{"formula": "MnCo₃", "sg": "P4/mmm", "xc": "MEAM (force field)", "volume [Å3/atom]": 11.2}
{"formula": "rock-salt TlCl", "sg": "Fm-3m", "xc": "GGA-PBEsol", "volume [Å3/atom]": 31.5, "experiment": "TlCl (Pm-3m): volume = 29.68 Å³/atom (diffraction)"}